* Ti3Sn (Pm-3m), -1.2% biaxial strain in the (110) plane: PET-OMat-S (machine-learned potential) volume 18 Å³/atom
* In2AsAl2P5 (I-4m2): r2SCAN+SOC volume 23 Å³/atom
* MgAg2SiTeSe3 (Cm), Cm-type order, 67% pairs of dissimilar atoms: DFT-PBEsol volume 26 Å³/atom
* magnesium cadmium zinc oxide (MgCd2Zn2O5) (P1), biaxial ε∥ = -3%, (001) plane: DFT-PBEsol (remark: doubtful: it relaxed to a cell whose proportions differ from the given one's by over 8%) volume 13 Å³/atom
* NbGe2 (niobium digermanide) (I4/mmm), biaxial ε∥ = +0.75%, (001) plane: vdW-DF2 volume 18 Å³/atom
* corundum-type divanadium trioxide, biaxial ε∥ = -1%, (11-20) plane: DFT (r2SCAN) volume 10 Å³/atom [observed: unstrained V2O3 (R-3c): volume = 9.88 Å³/atom (diffraction)]
* Pb4ZnS3Se2 (I4mm): DFT (r2SCAN) volume 26 Å³/atom
* vanadium tungsten boride (VWB4) (Pmmm): PET-MAD-S 1.6 (machine-learned potential) volume 8 Å³/atom
* Ta (elemental tantalum) (Im-3m), biaxial ε∥ = +0.5%, (111) plane: PET-MAD-S 1.6 (machine-learned potential) volume 18 Å³/atom [observed: unstrained Ta (Im-3m): volume = 18.06 Å³/atom (diffraction)]
* Ta-Co-Mo compound Ta5Co4Mo (P4/mmm): DFT-PBEsol volume 14 Å³/atom
* CaCdPH (P63mc), +1% biaxial strain in the (0001) plane: DFT (r2SCAN) volume 19 Å³/atom
* lanthanum copper selenide (LaCuSe3) (R-3c): DFT (r2SCAN) volume 23 Å³/atom
* MnFe11Pt4Pd2Ni2 (I4mm): PET-OMat-S (machine-learned potential) volume 13 Å³/atom
* Hg4ZnSe4Te (Imm2): optPBE-vdW volume 31 Å³/atom
* lead zinc sulfide (PbZn4S5) (I4/mmm): vdW-DF volume 21 Å³/atom
* silver bismuth selenide (Ag3BiSe4) (I-42m), biaxial ε∥ = +2.4%, (001) plane: vdW-DF-cx volume 28 Å³/atom